Nd3Se4 [I-43d, cubic]
functional: r²SCAN+rVV10
density: 7.07 g/cm³
energy above competing phases: 29 meV/atom
states at Fermi level: 0.70 per eV per atom

Na2Y2B2TeO10 [P21/c, monoclinic]
functional: G0W0 from r²SCAN
theoretical band gap by G0W0: 6.23 eV

In31SbSe32S16 [Cm]
functional: HSEsol
theoretical band gap with spin-orbit coupling: 1.95 eV
density: 4.25 g/cm³
energy above competing phases: 65 meV/atom

HgZn31O16Se16 [C2, monoclinic]
functional: r²SCANh
theoretical band gap: 1.63 eV

DyFe2Al2B [P4/mmm, tetragonal], (001) slab
functional: r²SCAN
remark: on (001), next to Dy
barrier to splitting adsorbed CH4 in r2SCAN: 0.73 eV
barrier to splitting gaseous CH4 in r2SCAN: 0.45 eV
transition-state energy for splitting CH4 in r2SCAN: 0.45 eV

BaSi7P10 [P1, triclinic], (010) slab
functional: r²SCAN
remark: may be polar
surface energy: 0.84 J/m²

La8Ir24ZnGa15 [Cmm2, orthorhombic]
functional: r²SCAN
net moment: 0.00 μB per atom

NdGa3 [P63/mmc, hexagonal], (0001) slab
functional: r²SCAN
surface energy: 1.15 J/m²

Sn5Se7 [C2/m], (001) surface
functional: the study of adsorption in HSE06 (starting from r²SCAN's structures)
remark: on one of two sides that nearly tie
adsorption energy of CO by HSE06: -0.12 eV

ScPtZn [Cmcm, orthorhombic]
functional: r²SCAN+rVV10
surface energy of the lowest termination of the easiest face: 1.56 J/m²
work function of the lowest termination of the easiest face: 3.88 eV

DyMgAg [P-62m], (11-21) surface
functional: RPBE
adsorption energy of H by RPBE: -0.756 eV
adsorption energy of CO by RPBE: -1.45 eV
adsorption energy of H less that of CO by RPBE: 0.69 eV

MgGaAlO4 [P4122, tetragonal]
functional: r²SCAN
shear modulus: 117 GPa
Young's modulus: 294 GPa

Ta3C [R-3m, rhombohedral], ion: O, by: interstitial, directions: 1
functional: a learned potential (on structures that it relaxed and DFT didn't)
migration barrier for interstitial O along the easiest path, by a learned potential: 1.16 eV

chalcopyrite ZnSnAs2 [I-42d]
functional: HSE06+D3
theoretical band gap: 0.91 eV
measured: band gap = 0.7 eV (polycrystal, thermal gap from Arrhenius slope of high-temperature conductivity)

HfNb3C4 [Pm-3m, cubic], (100) slab
functional: the study of adsorption in HSE06 (starting from r²SCAN's structures)
remark: on one of two sides that nearly tie
adsorption energy of H by HSE06: 0.096 eV

K4Zr5O12 [P-3m1]
functional: HSE06
net moment: 0.00 μB per atom

CuPtS2 [C2/m, monoclinic]
functional: r²SCAN
bulk modulus: 69 GPa

scheelite HfGeO4
functional: HSE06
theoretical band gap: 6.24 eV

PbNi2F9 [P321]
functional: r²SCAN
shear modulus: 30 GPa
Young's modulus: 69 GPa

YCu3Te3 [R-3]
functional: r²SCAN+rVV10
density: 6.71 g/cm³
energy above competing phases: 44 meV/atom
cohesive energy: 4.06 eV/atom
measured: YCu3Te3 (trigonal, P-3): density = 6.4 g/cm³ (pycnometric)

NdZrIr [Pnma, orthorhombic]
functional: r²SCAN
shear modulus: 25 GPa
Young's modulus: 70 GPa

Ca3RuO6 [P21/c, monoclinic]
functional: r²SCAN+U
remark: the magnetic order is undecided
net moment: 0.20 μB per atom

wurtzite ZnSe [P63mc]
functional: r²SCAN
binding energy of a hydrogen-like donor: 21.7 meV
orbital radius of a hydrogen-like donor: 35.8 Å
static permittivity that screens a point charge: 9.3

PdHg [P213, cubic], (100) slab
functional: r²SCAN
work function: 4.60 eV